compound; symmetry; case; functional; remark; result; measured
hydrophilite (CaCl2); -; -; PBEsol0; doubtful: the cell may not be fully relaxed; calculated direct band gap 7.627 eV; band gap = 10.5 eV (single crystal, XPS and quantum yield)
TaCaB4C4; P4/m; -; MS2; doubtful: it includes the strain energy of another functional's geometry; ΔE_f -0.09 eV per atom; -
osbornite (TiN); -; +1% [001] uniaxial strain, lateral dimensions fixed; MEAM (force field); -; lowest ω_opt(Γ) (< 0 if imaginary) 425.8 cm^-1; -
ordered ZnSe0.5Te0.5; R3m; -; PBEsol+D3(BJ); -; lowest ω_opt(Γ) (< 0 if imaginary) 42.75 cm^-1; -
Bi4Ni; P4/nbm; -; GGA-PBEsol; -; calculated electronic band gap 0.00 eV; -
NiCoIrW; Pmmm; -; GGA-PBEsol; -; lowest ω_opt(Γ) (< 0 if imaginary) 75.87 cm^-1; -
MgPbSeTe; P3m1; -; GGA-PBE; -; static relative permittivity 10.2; -
PbSi4C5; P3m1; -; PET-OMat-S (machine-learned potential); -; mean atomic volume 11.9 Å^3/atom; -
ordered Sn0.1Ge0.9; Imm2; under uniaxial strain of +0.75% in the [100] direction; LDA; -; electronic density of states near the Fermi level (within about 0.2 eV) 0.029 states/eV per atom; -
TiCaSiO5; C2/c; -; GGA-PBEsol; -; mean atomic volume 11.5 Å^3/atom; volume = 11.45 Å³/atom (diffraction)
SnSrRb2IBr5; Pmmm; -; GGA-PBEsol; -; maximum distance from Rb to its first-shell neighbors 4.357 Å; -
Fe2CoPt; Amm2; -; AM05; -; "electronic density of states near the Fermi level (within about 0.4 eV) 1.050 states/eV per atom; spin polarization near the Fermi level -52.07 %; largest on-site spin moment 2.791 μ_B"; -